Sc₂O in P4₂/mnm by r2SCAN meta-GGA => maximum local moment m_max 0.09 Bohr magnetons, magnetization 0.00 T, unsigned degree of spin polarisation at EF 0.00 %, energy gain of the FM state over the most stable alternative spin configuration -7 meV per magnetic atom
Sc₂Mg₂Zr₂Nb₄NiAl₉ in R3̄m by r2SCAN meta-GGA => density 4.74 g/cm^3, E_hull (compound itself excluded from the hull) 53 meV per atom, atomisation energy per atom 4.70 eV per atom, electronic density of states at the Fermi level N(EF) 0.45 per eV per atom
Cs2NaSbCl6 double perovskite in Fm-3m by r2SCAN+rVV10 => density 3.41 g/cm^3, E_hull (compound itself excluded from the hull) -4 meV per atom, atomisation energy per atom 3.19 eV per atom
LiNb₂O₄H in R3̄m by r2SCAN meta-GGA => bulk modulus B0 186 GPa
La₂Sn₂O₇ (lanthanum stannate) in Fd3̄m by r2SCAN meta-GGA => clamped-ion permittivity ε∞ computed with the r2SCAN functional 4.19
Ti4NiCd4 in I4/mmm by r2SCAN meta-GGA => bulk modulus B0 97 GPa
G-type lanthanum pyrosilicate by r2SCAN meta-GGA => elongation of the crystal's equilibrium form 1.08, flatness of the crystal's equilibrium form 1.48, percentage area of the main crystallographic form in the equilibrium habit 26 %, weighted surface energy of the Wulff shape 1.07 J m⁻², E_f of a 5 nm nanoparticle -3.357 eV per atom, degree of sphericity of the equilibrium crystal habit 0.90
α-manganic oxide in Pbca by r2SCAN+U => magnetic moment 1.60 μ_B/atom
Cu₃P (tricopper phosphide) in Pm3̄m by HSE06 hybrid DFT => computed band gap 1.44 eV
U₃Au₃Sn₄ in I4̄3d by r2SCAN meta-GGA => magnetic moment 0.00 μ_B/atom
Sr₂ZrGe₄O₁₂ in P4/nbm by r2SCAN meta-GGA => bulk modulus B0 131 GPa
SrCa₂Cd₂As₂Se₂ in R3̄m by r2SCAN meta-GGA => clamped-ion permittivity ε∞ computed with the r2SCAN functional 7.55
Gd₃Ir(021) slab in Pnma by r2SCAN+rVV10 => surface energy γ 1.18 J m⁻²
Bi₁₂SbO₂₀ in I23 by r2SCAN+rVV10 => mean atomic volume 16.1 Å³/atom
Rb₃Cr₇O₁₂ in C2/m by r2SCAN meta-GGA (remark: the magnetic order is undecided) => maximum local moment m_max 2.43 Bohr magnetons, magnetization 0.00 T, energy gain of the FM state over the most stable alternative spin configuration -71 meV per magnetic atom
Li₄CdZnIn₄Se₄S₆ in P2₁/m by r2SCAN meta-GGA => density 4.03 g/cm^3, E_hull (compound itself excluded from the hull) 40 meV per atom, atomisation energy per atom 3.33 eV per atom
KGdO₂ in R3̄m by an estimate of Ce³⁺'s light (r2SCAN+U ΔSCF and a learned potential's force constants) => predicted Stokes shift ΔS of the Ce³⁺ activator 0.34 eV, estimated spectral width of each of the two luminescence bands of trivalent cerium at 300 K 252 meV
KNaLa2Ag(BO3)3 in Ima2 by r2SCAN meta-GGA => shear elastic modulus 43 GPa, Young modulus 111 GPa
KCuO₂ (potassium cuprate(III)) in Cmcm by G0W0 with the Bethe-Salpeter equation (from r2SCAN) => G0W0-BSE energy of the first direct exciton 1.57 eV, computed exciton binding energy Eb accounted for in the optical band gap 2.09 eV
ZrI₃ (zirconium(III) iodide) in P6₃/mcm by r2SCAN+D3 => formation energy from the elements -1.11 eV per atom; vs experiment: formation enthalpy = -431 kJ/mol, or -1.12 eV/atom (hexagonal)
BeAlVO₄ in Pnma by r2SCAN meta-GGA => formation energy from the elements -2.94 eV per atom
Sb in Pm-3m by r2SCAN+D4 => mean atomic volume 29.0 Å³/atom; vs experiment: volume = 31.55 Å³/atom (diffraction)
Ba3CaMgSi2N6 in P-1 by r2SCAN meta-GGA => magnetic moment 0.00 μ_B/atom
Hf₂Si₃As(010) slab in Cmcm by the study of adsorption in HSE06 (starting from r2SCAN's structures) => H adsorption energy (HSE06) -0.50 eV, OH adsorption energy (HSE06) 0.21 eV, HSE06 adsorption energy difference E_ads(H) − E_ads(OH) -0.71 eV
K3Cr2V2F13 in I4/mmm by HSE06 hybrid DFT => computed band gap 0.00 eV
pyrite-type nickel diphosphide by DFT-LDA => density 5.20 g/cm^3, E_hull (compound itself excluded from the hull) -49 meV per atom, electronic density of states at the Fermi level N(EF) 0.11 per eV per atom; vs experiment: density = 4.7 g/cm³ (pyrite)
SrSO4 in I41/a by HSE06 hybrid DFT => computed band gap 7.97 eV
Ba₃GaN₃ in P6₃/m by r2SCAN+rVV10 => mean atomic volume 22.4 Å³/atom
Mn₇Ge₄ in Cm by r2SCAN meta-GGA => magnetic moment 0.00 μ_B/atom
TiS (titanium monosulphide) in P6̄m2 by r2SCAN meta-GGA => elongation of the crystal's equilibrium form 1, flatness of the crystal's equilibrium form 1.01, weighted surface energy of the Wulff shape 1.65 J m⁻², E_f of a 5 nm nanoparticle -1.459 eV per atom, degree of sphericity of the equilibrium crystal habit 0.95, contribution of {0001} to the surface area of the equilibrium crystal shape (ECS) 2 %
LiAuAl in F-43m, (111) surface by r2SCAN meta-GGA => surface energy γ 0.68 J m⁻²
LuMgAlO₄ in Pnma by HSE06 hybrid DFT (remark: without LO-TO splitting) => ω_max(Γ) 785 cm-1